{"compound": "Mg₅CoS₆", "space_group": "C2/m", "method": "r2SCAN", "largest spin moment on one atom [μB]": 2.490}
{"compound": "C4H12Br4FeAs", "space_group": "F-43m", "system": "at 3 GPa", "method": "LDA", "largest spin moment on one atom [μB]": 3.509, "hole mass (harmonic mean over directions) [m_e]": 0.847}
{"compound": "MnInAsSe", "space_group": "R3m", "method": "PBEsol+SOC", "remark": "not the ground state", "largest spin moment on one atom [μB]": 4.292, "largest orbital moment on one atom, in size [μB]": 0.009}
{"compound": "VSn₂S₆", "space_group": "C2/m", "method": "HSE06+D3(BJ)", "largest spin moment on one atom [μB]": 1.058}
{"compound": "FeRh₂Se₄", "space_group": "P1̄", "method": "r2SCAN", "largest spin moment on one atom [μB]": 3.295}
{"compound": "MnCl3", "space_group": "R-3", "method": "r²SCAN+rVV10", "largest spin moment on one atom [μB]": 3.883}
{"compound": "CsRb₂MnO₄", "space_group": "I4̄2m", "method": "SCAN", "largest spin moment on one atom [μB]": 1.630}
{"compound": "Ba₂VO₃H", "space_group": "Immm", "system": "at a pressure of 3 GPa", "method": "r2SCAN", "remark": "doubtful: the result may have an error that comes from the set-up or the analysis", "largest spin moment on one atom [μB]": 1.467}
{"compound": "wolframite-type nickel molybdate", "system": "under biaxial strain of -3% in the (001) plane", "method": "LDA+U", "largest spin moment on one atom [μB]": 1.643, "measured": "unstrained NiMoO4 (C2/m): ordered moment = 1.62 μB (for Ni, 1.5 K, neutron powder diffraction)"}
{"compound": "GdInSe2", "space_group": "R-3m", "method": "WC", "largest spin moment on one atom [μB]": 6.924}
{"compound": "C₁₀H₈Cl₂CuI₂N₂", "space_group": "P1̄", "method": "r²SCAN+D3(BJ)", "largest spin moment on one atom [μB]": 0.595}
{"compound": "NiAs-type CrS", "space_group": "P63/mmc", "system": "on the lattice of NbS", "method": "HSE12s", "largest spin moment on one atom [μB]": 3.844, "measured": "unstrained CrS (C2/c): ordered moment = 3.4 μB (for Cr, 77 K)"}